Crystal, Symmetry, System, experiment, Method, Result
Mn2FeB4, Immm, (150) surface, -, r2SCAN, WF 4.49 eV
ZnS2, Pa-3, -, -, HSE06, heat of formation -0.49 eV/atom
TmGeO, P-3m1, -, -, r2SCAN, ρ_calc 8.44 g/cm³; ΔE vs. competing phases 38 meV per atom
NbCsO3, P2_1/c, temperature: 300, -, r2SCAN, "lattice thermal conductivity along the most conductive direction at 300 K (BTE, r2SCAN) 1.48 W/mK; average LTC at 300 K excluding isotope scattering, from r2SCAN Boltzmann transport calculations 0.87 W/mK; four-phonon (4ph) share of scattering among the phonons responsible for heat transport at 300 K from the Peierls–Boltzmann equation in r2SCAN 8.0 %; MFP below which phonons contribute 50% of κ_lat at 300 K (r²SCAN, BTE) 3.6 nm; a-axis lattice thermal conductivity at 300 K (r2SCAN, phonon BTE) 1.47 W/mK; BTE-calculated b-direction phonon thermal conductivity κ_ph at 300 K in r2SCAN 0.58 W/mK"
Ga2OF4, P-1, -, -, r2SCAN, modulus of rigidity (G) 55 GPa; elastic modulus 138 GPa
GaTlSi2O6, P1, -, -, r2SCAN, calculated energy gap 4.46 eV
VNiOSeBr, Pmmn, -, -, r2SCAN, heat of formation -1.29 eV/atom
Mg5B6O2, R-3m, spin-orbit: if heavy, -, r2SCAN, "ω_log (r2SCAN, with any SOC correction) 62.3 meV; r2SCAN London penetration depth λ_L in the clean limit, including any SOC correction 55 nm; intrinsic coherence length ξ_0 (r²SCAN, SOC-corrected where applicable) 52 nm; relative spread of the superconducting gap over the Fermi surface (r2SCAN, with any SOC correction) 174 %; λ⟨ω²⟩ (r2SCAN, with any SOC correction) 2864 meV²"
TaHfMgN3, P6_3mc, -, -, r2SCAN, heat of formation -1.56 eV/atom
MgTe2, Pbca, -, -, HSEsol, calculated lowest direct bandgap 1.63 eV; calculated band gap with SOC 1.61 eV; ρ_calc 5.34 g/cm³; ΔE vs. competing phases 25 meV per atom
Pd5P8S2, P2_1/c, carriers: electrons, -, HSE06 with spin-orbit coupling where it matters, electron effective mass m* 0.54 mₑ
W7Ti, P4/mmm, -, -, r2SCAN, compression modulus 291 GPa
Al3GaN4, Pm, -, -, r2SCAN, "lattice thermal conductivity along the most conductive direction at 300 K (BTE, r2SCAN) 174.74 W/mK"
SnGeSe2, R3m, -, -, HSE06 with spin-orbit coupling, calculated energy gap 0.39 eV
Ag3Rb11O5, R3m, -, -, r²SCAN+rVV10, volume per atom 26.0 Å³ per atom
Au2S, Pn-3m, -, -, HSE06, "lattice thermal conductivity (LTC) along the highest-LTC direction, HSE06-BTE, 300 K 4.75 W/mK"
Ca4MgAl10C10, C2/m, "wavelength: 405, thickness: 400, diameter: 20, bias: 0.8, gap: HSE06, bands: semilocal", -, "a photodiode's simulation (drift-diffusion, with HSE06's gap and AMSET on r²SCAN's bands)", PD bandwidth 19.10 GHz; QE (λ = 405 nm) 97 %; bandwidth-efficiency product 18.49 GHz; saturation photocurrent density 6704.4 A/cm²
NbPtGa, F-43m, -, -, r2SCAN, modulus of rigidity (G) 74 GPa; elastic modulus 196 GPa
AlAuDy, Pnma, -, -, r2SCAN, room-temperature resistivity 43.9 uOhm cm
Mn2Sb2S5, C2/m, -, -, r²SCAN+rVV10, modulus of rigidity (G) 25 GPa; elastic modulus 66 GPa
Y3C2, P-3m1, -, -, optB86b-vdW, heat of formation -0.38 eV/atom
BaCu2O4, Pnma, temperature: 300, -, r²SCAN+U, "phonon thermal conductivity κ_ph in the direction where it is highest, from the Boltzmann equation with r2SCAN+U at 300 K 20.78 W/mK; average κ_L at 300 K without isotope scattering (r2SCAN+U, phonon BTE) 8.76 W/mK; four-phonon contribution to the total scattering rate of heat-carrying phonons at 300 K (BTE, r2SCAN+U) 10.9 %; MFP above which phonons contribute half of κ_L at 300 K from the Boltzmann transport equation with r²SCAN+U 11.4 nm; lattice thermal conductivity along the a axis at 300 K from the Boltzmann transport equation with r2SCAN+U 2.81 W/mK; b-axis lattice thermal conductivity κ_l at T = 300 K from Boltzmann transport theory at the r²SCAN+U level 1.94 W/mK"
CaTmS2, Fd-3m, -, -, r2SCAN, "optical transmission window width above the lowest-energy plasmon 1.81 eV; energy width of the hyperbolic regime 0.00 eV; CIE 1976 a,b chroma 67; lightness in CIE L*a*b* colour space 57; CIE a* 38; b* value 55"
Ga2InN3, Cc, -, -, r²SCAN+rVV10, modulus of rigidity (G) 89 GPa; elastic modulus 228 GPa
ZnSiAsP, I2_12_12_1, -, -, "AMSET without the carriers' screening of phonons (r²SCAN's bands fitted to HSE06's, with spin-orbit coupling)", "ratio of POP to total scattering rate for electrons in the pristine crystal at T = 900 K 92 %; AMSET n-type PF_best/PF_worst at 900 K and the optimal doping for the best axis 1.5; AMSET-calculated best-axis power factor (PF) at 900 K, maximized over electron concentration 52.2 μW/(cm K²); electrical conductivity σ calculated with AMSET for 10¹⁹ cm⁻³ electron doping at 900 K 101 S/cm; μ_e (n = 10¹⁹ cm⁻³, 900 K, AMSET) 63 cm²/Vs"
Ni6FeMn3, Pm, -, -, r2SCAN, heat of formation -0.18 eV/atom
1T-TaS2, -, -, "density = 7.16 g/cm³ (1s, x-ray)", rev-vdW-DF2, ρ_calc 7.08 g/cm³; ΔE vs. competing phases 20 meV per atom; DOS(E_F) 0.50 per eV per atom
BiO2, F-43m, -, -, r2SCAN, modulus of rigidity (G) 56 GPa; elastic modulus 143 GPa
P-phase NbNaO3, -, -, volume = 11.92 Å³/atom (diffraction), r2SCAN, volume per atom 11.9 Å³ per atom
Ba8Be24O31, P-6, element: O, -, "HSE06, with a core hole", HSE06 range of O 1s core-level binding energies over all sites 0.98 eV
TiVC2, Pmmn, -, -, r2SCAN, ρ_calc 5.38 g/cm³; ΔE vs. competing phases 36 meV per atom; cohesive energy (E_coh) 6.90 eV/atom; DOS(E_F) 0.42 per eV per atom
NbHfBa2O5N, P4mm, -, -, HSE06, calculated energy gap 2.87 eV